As measured, LiF (Fm-3m) has a volume of 8.17 Å³/atom (diffraction). LDA gives griceite (LiF) a volume of 8 Å³ per atom.
GGA-PBEsol gives TiPtSe2Te2 in P-3m1 (at 4 GPa) a density of states within about 0.2 eV of the Fermi level of 0.619 states/eV per atom and a largest spin moment on one atom of 0.000 μB.
In experiments on unstrained MgO (Fm-3m), the Poisson's ratio is 0.18 (295 K, Voigt-Reuss-Hill average of measured elastic constants), the longitudinal speed of sound is 9.771 km/s (polycrystal, 99.95% dense, 295 K, ultrasonic interferometry), the transverse speed of sound is 6.05 km/s (298 K) and the Debye temperature is 950 K (calorimetric, from low-temperature heat capacity). GGA-PBEsol predicts that B4 MgO (on the lattice of ZnO) has an elastic constant C33 of 175.3 GPa, an elastic constant C44 of 48.91 GPa, a Poisson's ratio (Hill average) of 0.326, a longitudinal speed of sound in a polycrystal of 8.198 km/s, a transverse speed of sound in a polycrystal of 4.168 km/s and an elastic Debye temperature of 609.8 K.
PET-OMat-S (machine-learned potential) gives HfZrTiN₃ in P3m1 (-0.5% biaxial strain in the (0001) plane) a volume of 11 Å³ per atom.
In experiments on unstrained ZnS (P63mc), the volume is 19.81 Å³/atom (diffraction). PET-OMat-S (machine-learned potential) gives wurtzite ZnS in P6₃mc (+2% biaxial strain in the (10-10) plane) a volume of 21 Å³ per atom.
r2SCAN+rVV10 predicts that CuAl2-type In₂Cu (remark: doubtful: it includes the strain energy of another functional's geometry) has an energy of formation of 0.0 eV per atom.
MACE-MPA-0 (machine-learned potential) gives RuFe₅Pt₂ in Cmmm (+2.25% shear strain between [100] and [010]) an energy relative to the unstrained cell of 2.406 meV/atom and a shear stress of 2.579 GPa.
LDA gives Sn₂SSe₃ in P6̄m2 (on the lattice of W2SSe3) (remark: doubtful) a density of states within about 0.4 eV of the Fermi level of 0.594 states/eV per atom.
r²SCAN gives ScYO₃ in R3c a volume of 13 Å³ per atom.
PET-MAD-S 1.6 (machine-learned potential) predicts that Li2TaNbO6 in R3 has a volume of 10 Å³ per atom.
revPBE predicts that Au₃Al₂GaTe₆ in Cm has a density of states within about 0.4 eV of the Fermi level of 0.315 states/eV per atom.
LDA gives B2 ScCd an energy of formation of -0.4 eV per atom.
Measurements on InS (Pnnm) at ambient pressure find a volume of 23.29 Å³/atom (diffraction). SevenNet-0 (machine-learned potential) gives InS in Fm3̄m (at 1 GPa) a volume of 23 Å³ per atom.
PET-OMat-S+D3(BJ) (machine-learned potential) gives HfSn₃S₈ in R3̄m (-1.5% uniaxial strain along [1-100], other dimensions held) an energy relative to the unstrained cell of 1.301 meV/atom and a uniaxial stress, positive in tension of -1.244 GPa.
MACE-MPA-0 (machine-learned potential) predicts that Pb₄Se₃S in Pm3̄m has a bulk modulus of 45 GPa.
GGA-PBE gives Mg₂Cd₄ZnS₇ in R3̄m (-1% biaxial strain in the (0001) plane) a strain normal to the (0001) plane of 0.741 %.
GGA-PBE predicts that InGa₃Al₂N₆ in P4̄m2 (-2.25% biaxial strain in the (110) plane) has a strain normal to the (110) plane of 2.303 %.
GGA-PBE gives a sheet of InCl3 a mean distance to the nearest neighbour of 2.558 Å, a height between the outermost atoms of 2.925 Å, a lattice constant a of 6.552 Å and a mean distance from the In site to its 6 nearest neighbours of 2.558 Å.
GGA-PBEsol predicts that KScO₂ in R3̄m (+3% uniaxial strain along [1-100], other dimensions held) has a lowest optical phonon at the zone centre (negative if imaginary) of 117.9 cm⁻¹.
GGA-PBEsol predicts that KInP2S7 in C2 (+1.5% biaxial strain in the (010) plane) has a hole mass (harmonic mean over directions) of 1.069 m_e, an energy relative to the unstrained cell of 1.191 meV/atom and a mean in-plane stress, positive in tension of 0.573 GPa.
GGA-PBEsol gives Sr₂HfMnO₆ in P4/mmm (-1.2% biaxial strain in the (001) plane) (remark: not the ground state) a largest spin moment on one atom of 2.649 μB, an energy relative to the unstrained cell of 4.818 meV/atom and a mean in-plane stress, positive in tension of -5.095 GPa.
LDA predicts that Hf3Cu4Ga2 in P-62m has a theoretical band gap of 0.0 eV.
As measured, unstrained ZrO2 (Pca21) has a volume of 11.28 Å³/atom (diffraction). PET-MAD-S 1.6 (machine-learned potential) gives polar orthorhombic ZrO₂ (-2% biaxial strain in the (001) plane) a volume of 11 Å³ per atom.
LDA predicts that Cr2SeTe in P4mm has an energy of formation of -0.1 eV per atom.